Computed values

WMoSe4 [Pmma], +2% biaxial strain in the (100) plane by PBE+D3(BJ) => E_strained − E_unstrained 10.46 meV/atom, avg. in-plane stress (+ = tension) 4.203 GPa
ordered GaP0.25As0.75 [Amm2] by DFT (PBEsol) => vL (polycrystal) 5.149 km/s, transverse sound velocity vt of the polycrystalline aggregate 3.005 km/s, θD^el 354.2 K
AuSn [P63/mmc] by DFT (PBE) => formation energy per atom 0.0 eV per atom [experiment: formation enthalpy = -30.5 kJ/mol (at 273 K, by metal solution calorimetry)]
ordered GaP0.875As0.125 [R3], -1% (0001) biaxial strain by DFT (PBEsol) => a 9.358 Å, unit-cell parameter c 11.62 Å, mass per unit volume 4.800 g cm⁻³, mean nearest-neighbour (NN) spacing 2.331 Å, shortest P–X distance (X in the first shell) 2.320 Å, d_max from P to its first coordination shell 2.400 Å
NbMo2ReS8 [P3m1], -1.5% biaxial strain in the (0001) plane by DFT (LDA) => calculated energy band gap 0.0 eV
BiCaFeO6Pb [F-43m] by revTPSS (remark: doubtful) => DOS within ~0.2 eV of EF 0.233 states/eV per atom, spin polarization ratio near the Fermi energy -78.21 %
NiAs-type chromium monotelluride, +1% (0001) biaxial strain by DFT (PBE) (remark: not the ground state) => out-of-plane strain ε⊥ for the (0001) orientation -1.255 %
AsBInP [P3m1] by DFT (PBEsol) => a 3.712 Å, unit-cell parameter c 6.393 Å, mass per unit volume 5.040 g cm⁻³, mean nearest-neighbour (NN) spacing 2.148 Å, shortest In–X distance (X in the first shell) 2.448 Å, d_max from In to its first coordination shell 2.606 Å
AgAuIn [P63/mmc] by SevenNet-0 (machine-learned potential) (remark: without LO-TO splitting) => maximum zone-center phonon frequency (no LO-TO splitting) 152 cm-1
Co6TaV [P-6m2], at 4 GPa by DFT (PBEsol) => cell volume per atom 11 Å^3/atom
CoGe2Ni3Si2 [Pm] by optB88-vdW => DOS within ~0.2 eV of EF 0.279 states/eV per atom
S2Se2SnTi, isolated sheet, under an in-plane biaxial strain of +4.5% by revPBE (remark: doubtful: it includes the strain energy of another functional's geometry) => E_strained − E_unstrained 14.82 meV/atom
Co2S6Ta9 [P-62m], +0.75% (0001) biaxial strain by SevenNet-0 (machine-learned potential) => E_strained − E_unstrained 0.525 meV/atom, avg. in-plane stress (+ = tension) 0.591 GPa
ordered Mo0.5W0.5Te2 [C2/m] by rev-vdW-DF2 => a 28.82 Å, b lattice parameter 3.536 Å, unit-cell parameter c 6.125 Å, mass per unit volume 8.606 g cm⁻³, mean nearest-neighbour (NN) spacing 2.733 Å, cell angle beta (conventional cell) 102.3 degrees
Cu7NaO4 [C2/m] by PBE+D3(BJ) => average electron effective mass 1.45 m_e
AlSe [C2/m] by optB88-vdW => cell volume per atom 27 Å^3/atom
HfO9Pb3Zr2 [Cmmm] by DFT (r2SCAN) (remark: doubtful) => average electron effective mass 0.31 m_e
ordered Hf0.5Zr0.5O2 [Pmmn], under +2.25% shear between [100] and [001] by vdW-DF2 => calculated minimum direct band gap 4.244 eV
Ge3Ni2Pt4 [Amm2], +1% strain along the [001] axis, no transverse cell relaxation by PET-OMat-S (machine-learned potential) (remark: doubtful: a control may not isolate what it is meant to, or may not be quite as described) => E_strained − E_unstrained 0.969 meV/atom, uniaxial stress (tension positive) 2.053 GPa
ordered Ge1.5Si0.5C [P3m1] by rVV10 => cell volume per atom 16 Å^3/atom
CdO2Sn [I4mm] by DFT (LDA) => formation energy per atom -1.3 eV per atom
Bi2GeTe4 [I-4m2] by DFT (LDA) (remark: without LO-TO splitting) => maximum zone-center phonon frequency (no LO-TO splitting) 107 cm-1 [experiment: Bi2GeTe4 (R-3m): highest zone-centre phonon = 152 cm⁻¹ (single crystal, 300 K, Raman scattering)]
manganese(II) oxide [R-3m], +2% strain applied along the [11-20] axis by DFT (PBEsol) => net magnetic moment μ 0.0 μ_B/atom
ordered Cd0.2Zn0.8Se [I-4m2], -1.2% (001) biaxial strain by DFT (PBE) => average electron effective mass 0.08 m_e
cerussite (PbCO3) [Pnma], +1% biaxial strain in the (001) plane by r²SCAN+rVV10 => hole effective mass (harmonic mean over directions) 1.451 m_e, E_strained − E_unstrained 0.483 meV/atom, avg. in-plane stress (+ = tension) 0.786 GPa
Co2GeMn [Fm-3m] by DFT (r2SCAN) => DOS within ~0.2 eV of EF 0.332 states/eV per atom, average vF 5.291 10⁵ m/s, spin polarization ratio near the Fermi energy 76.52 %, max. atomic spin moment ms 3.179 Bohr magnetons [experiment: ordered moment = 3.25 μB (for Mn, XMCD)]
rock-salt lead telluride [Fm-3m], +1.5% strain along the [111] axis, no transverse cell relaxation by DFT (PBE) => mean nearest-neighbour (NN) spacing 3.301 Å, shortest Pb–X distance (X in the first shell) 3.301 Å, d_max from Pb to its first coordination shell 3.301 Å
Be2Cd2Se3Te [P3m1] by DFT (PBEsol) => frequency of the lowest Γ-point optical mode (negative values denote imaginary frequencies) 25.73 cm-1
GeBiInSe4, sheet by DFT (LDA) (remark: doubtful) => ionisation energy 5.7 eV
ordered Ge0.5Si0.5O2 [C2], +1% (010) biaxial strain by MACE-MPA-0 (machine-learned potential) => cell volume per atom 17 Å^3/atom
NbTe4W [P-6m2] by vdW-DF => frequency of the lowest Γ-point optical mode (negative values denote imaginary frequencies) 20.16 cm-1
μ-Co7Mo6, +0.8% (0001) biaxial strain by DFT (PBEsol) => a 4.725 Å, unit-cell parameter c 25.00 Å, mass per unit volume 10.18 g cm⁻³, mean nearest-neighbour (NN) spacing 2.452 Å, shortest Mo–X distance (X in the first shell) 2.479 Å, d_max from Mo to its first coordination shell 3.005 Å [experiment: unstrained Co7Mo6 (D8_5, R-3m): a = 4.761, c = 25.58 Å]